DFT results

B2 YZn (Pm-3m) by MACE-MPA-0 (machine-learned potential) (remark: without LO-TO splitting) => ω_max(Γ) 131 cm⁻¹
epsilon-Ti2N (P42/mnm), (001)-plane biaxial strain: +3.6% by GGA-PBEsol => ε_zz (z normal to the (001) plane) -1.489 %
CaCu5 (P6/mmm) by r2SCAN meta-GGA => electronic DOS in a window of about ±0.2 eV centered on the Fermi energy 0.401 states/eV per atom
LiPd2Pb (Fm-3m) by GGA-PBEsol => computed E_g 0.00 eV
TaNbCN (P3m1), at the lattice parameters of TaMoCN by BLYP => computed E_g 0.00 eV
InN, (0001)-plane biaxial strain: -1.5% by GFN1-xTB (tight binding) => strain energy per atom 3.295 meV/atom, average in-plane stress (tensile positive) -2.046 GPa
YAg2Al (Fm-3m) by PET-OMAD-S (machine-learned potential) => Hill-averaged shear modulus G_H 16.58 GPa, VRH Young's modulus 46.75 GPa, elastic tensor component C11 103.5 GPa, elastic tensor component C12 78.11 GPa, elastic tensor component C44 19.84 GPa, Voigt-Reuss-Hill Poisson ratio ν_VRH 0.410
LiAg2Al (Fm-3m) by LDA (VWN) => electronic DOS in a window of about ±0.2 eV centered on the Fermi energy 0.269 states/eV per atom, average band velocity magnitude at E_F 12.20 10⁵ m/s
CuAgO (Cmme) by r2SCAN meta-GGA => computed E_g 0.58 eV
ordered Mg0.5Cd0.5Se (R-3m) by PBE0@PBE => computed E_g (direct) 2.301 eV
blue gold (AuIn2), -0.5% [001] uniaxial strain by r2SCAN meta-GGA => ab-plane electron-phonon resistivity at 300 K 7.846 uOhm cm, ρ_c (phonon-limited, 300 K) 7.968 uOhm cm, electron-phonon coupling constant λ 0.411, mean free path of electrons at 300 K 15.07 nm; vs measured: unstrained AuIn2 (Fm-3m): resistivity 6.3 μΩ cm (273 K)
delta′-LiAl3 (Pm-3m) by GGA-PBEsol => electronic DOS in a window of about ±0.2 eV centered on the Fermi energy 0.324 states/eV per atom, average band velocity magnitude at E_F 11.50 10⁵ m/s, Hill-averaged shear modulus G_H 43.25 GPa, VRH Young's modulus 106.8 GPa, elastic tensor component C11 127.4 GPa, elastic tensor component C12 36.74 GPa
rock-salt SrS (Fm-3m), +4.5% biaxial strain in the (111) plane by DFT-LDA => average volume per atom 26.9 Å³/atom; vs measured: unstrained SrS (Fm-3m): volume 27.14 Å³/atom (diffraction)
SrCaPd4P4 (Cmmm) by DFT-LDA => average volume per atom 16.4 Å³/atom
ordered AlP0.5As0.5 (R-3m) by GFN1-xTB (tight binding) => K_0 88 GPa
orthorhombic CaCl2 (Pnnm) by GGA-PBEsol => Hill-averaged shear modulus G_H 12.42 GPa, VRH Young's modulus 31.29 GPa, Voigt-Reuss-Hill Poisson ratio ν_VRH 0.259, v_L (polycrystal) 4.122 km s⁻¹, isotropic aggregate V_S 2.349 km s⁻¹
wurtzite BeTe by PBE+D3(BJ) (remark: doubtful) => CBM effective mass 0.35 m0
A15 Nb3Ir by GGA-PBEsol => electronic DOS in a window of about ±0.2 eV centered on the Fermi energy 0.688 states/eV per atom
Ti2RuMo (P4/mmm) by DFT-LDA => average volume per atom 14.3 Å³/atom
AlB2 (P6/mmm) by PW91 => electronic DOS in a window of about ±0.2 eV centered on the Fermi energy 0.124 states/eV per atom
NbV (Pm-3m) by r2SCAN meta-GGA => electronic DOS in a window of about ±0.4 eV centered on the Fermi energy 1.505 states/eV per atom
ZrSc3N4 (Pm-3m) by PET-OMAD-S (machine-learned potential) => heat of formation -2.11 eV per atom
wurtzite AlSb (P63mc) by PET-OMat-S (machine-learned potential) => average volume per atom 30.2 Å³/atom; vs measured: AlSb (F-43m): volume 28.86 Å³/atom (diffraction)
Sr2ZnN2 (I4/mmm) by WC (remark: doubtful: it includes the strain energy of another functional's geometry) => heat of formation -0.63 eV per atom